DFT results

With DFT-LDA, we obtain for VPb2I6 in C2/m a largest on-site spin moment of 2.553 Bohr magnetons.

Calculations on RbKPdBr4 in Pmmm (at a pressure of 3 GPa) with r²SCANh yield a calculated energy gap of 2.2 eV.

Calculations on CsLiGeF6 in P312 with HISS yield a bulk modulus of 27 GPa.

Calculations on Ti3AuZn2 in P4mm with vdW-DF3-opt1 yield an average DOS within approximately ±0.2 eV of the Fermi level of 0.660 states/eV per atom.

With GGA-PBEsol, we obtain for GeSi5 in P3m1 ((0001) in-plane biaxial strain of -0.75%) a cell volume per atom of 20 Å3/atom.

Calculations on ordered Al1.75In0.25O3 in Pm with GGA-PBEsol yield a cell volume per atom of 11 Å3/atom.

Calculations on Sc2NbZn in P4/mmm with PET-MAD-S 1.6 (machine-learned potential) yield a bulk modulus of 83 GPa.

Calculations on PbCl4 in I-42m (at a pressure of 6 GPa) with PET-OMat-S+D3(BJ) (machine-learned potential) yield a frequency of the lowest Γ-point optical mode (negative values denote imaginary frequencies) of 62.27 cm-1.

Experimentally, SnSe (Fm-3m) has a volume of 27.27 Å³/atom (diffraction). Calculations on SnSe in P21/m with rVV10 yield a cell volume per atom of 28 Å3/atom.

With WC, we obtain for Cu2ScGaS4 in I-4 a calculated smallest direct gap of 1.632 eV.

With DFT-LDA, we obtain for Sc2O3 in P63/mmc a frequency of the lowest Γ-point optical mode (negative values denote imaginary frequencies) of 71.84 cm-1.

With AM05, we obtain for WV3C4 in P-6m2 a cell volume per atom of 9 Å3/atom.

Calculations on quaternary Heusler CrFeCoGa in F-43m with PET-OMat-S (machine-learned potential) yield a cell volume per atom of 12 Å3/atom.

Calculations on InGa2B2As5 in R3m (at a pressure of 1.5 GPa) with r²SCAN yield a volume change of -1.789 %.

Calculations on Hg2Cu3 in C2/m with GGA-PBEsol yield a θD from elastic constants of 198.2 K.

Calculations on β-Sn (ε_[001] = +0.5%, uniaxial) with DFT-LDA yield a frequency of the lowest Γ-point optical mode (negative values denote imaginary frequencies) of 48.71 cm-1.

With GGA-PBEsol, we obtain for Ir2CdGa in P4/mmm a ΔHf of -0.1 eV atom⁻¹.

Calculations on CaNb2O5 in Pmmn with GGA-PBEsol yield a calculated energy gap of 0.0 eV.

Calculations on GdSc5TeO12 in P1 with HSE (remark: doubtful) yield a harmonic average of the effective mass of holes over crystal directions of 2.871 m₀.

With r²SCAN, we obtain for tetragonal SiS2 in I-42d (uniaxially strained by +2.25% along [110], zero transverse strain) a ΔE vs. the undeformed cell of 1.415 meV per atom and an applied uniaxial stress (σ > 0 for tension) of 0.996 GPa.

Calculations on LiMgP in P63mc with PET-OMat-S (machine-learned potential) yield an elastic constant C44 of 26.17 GPa, a Poisson's ratio (Voigt–Reuss–Hill average) of 0.234, a polycrystalline longitudinal sound velocity of 6.779 km/s, a polycrystalline transverse sound velocity of 3.993 km/s and a θD from elastic constants of 500.9 K.

With GGA-PBEsol, we obtain for AlVO4 in Cmcm a bulk modulus of 114 GPa.

When HgS (F-43m) is measured, the volume is 25.05 Å³/atom (diffraction). Calculations on HgS in R3m with GGA-PBEsol yield a cell volume per atom of 25 Å3/atom.

Calculations on KMgAgTe2 in I-4m2 with GGA-PBEsol yield a static dielectric constant ε0 of 13.

Calculations on ordered Hf0.75Zr0.25Se2 in P2/m with B3LYP yield a calculated smallest direct gap of 1.005 eV.

Calculations on ordered In0.25Al0.75Sb in Pmm2 (uniaxially strained by +1.6% along [100], zero transverse strain) with GGA-PBEsol (remark: without LO-TO splitting) yield a top zone-centre optical mode of 318 cm-1.

With PET-OMAD-S (machine-learned potential), we obtain for Hg4S3Se in R3m a ΔHf of -0.2 eV atom⁻¹.

Calculations on V4AlMo3 in Fmmm with r²SCAN yield a cell volume per atom of 14 Å3/atom.

Calculations on Rb2SnCl4Br2 in I4/mmm with r²SCAN yield a ⟨ε∞⟩ of 2.881 and a direction-averaged n(0) of 1.697.

With r²SCAN+rVV10+SOC, we obtain for PdPtF6 in R-3 a ΔHf of -1.4 eV atom⁻¹.

With MACE-MPA-0 (machine-learned potential), we obtain for AgAlGeSeS3 in P1 a Voigt–Reuss–Hill shear modulus of 16.42 GPa, a polycrystalline Young's modulus (Hill) of 42.50 GPa, a largest normal-mode wavenumber at the simulation cell's Brillouin-zone center of 413.1 cm-1, an energy relative to the composition-weighted average of AgAlGeSe4 and AgAlGeS4 in their I-4 forms of 5.760 meV per atom, a Poisson's ratio (Voigt–Reuss–Hill average) of 0.294 and a polycrystalline longitudinal sound velocity of 3.824 km/s.

Calculations on In5Al in C2/m (at the lattice parameters of In5Sn) with BEEF-vdW yield an average DOS within approximately ±0.2 eV of the Fermi level of 0.461 states/eV per atom.